DFT results

* La2PtMgN in P4/mmm: DFT-HSE06 elastic constant C33 161.2 GPa, elastic constant C44 45.78 GPa, polycrystalline Poisson's ratio ν (Hill average) 0.279, vL (polycrystal) 4.387 km s⁻¹, aggregate shear-wave velocity VS 2.429 km s⁻¹, elastic Debye temperature θD 290.2 K
* V2Nb2TiN5 in P3m1, trigonal: DFT-PBEsol elastic constant C33 840.2 GPa, elastic constant C44 207.8 GPa, polycrystalline Poisson's ratio ν (Hill average) 0.227, vL (polycrystal) 9.357 km s⁻¹, aggregate shear-wave velocity VS 5.564 km s⁻¹, elastic Debye temperature θD 864.9 K
* CaMg2Sb2 in P-3m1, at 2 GPa: DFT-PBEsol elastic constant C33 78.17 GPa, elastic constant C44 34.07 GPa, polycrystalline Poisson's ratio ν (Hill average) 0.253, vL (polycrystal) 4.684 km s⁻¹, aggregate shear-wave velocity VS 2.692 km s⁻¹, elastic Debye temperature θD 297.9 K; vs experimental value: CaMg2Sb2 (P-3m1) at ambient pressure: longitudinal speed of sound 4.33 km/s (polycrystal), transverse speed of sound 2.716 km/s (polycrystal)
* SnGa2MgAs4 in I-42m, tetragonal: DFT-PBEsol elastic constant C33 89.98 GPa, elastic constant C44 37.41 GPa, polycrystalline Poisson's ratio ν (Hill average) 0.288, vL (polycrystal) 4.500 km s⁻¹, aggregate shear-wave velocity VS 2.455 km s⁻¹, elastic Debye temperature θD 278.8 K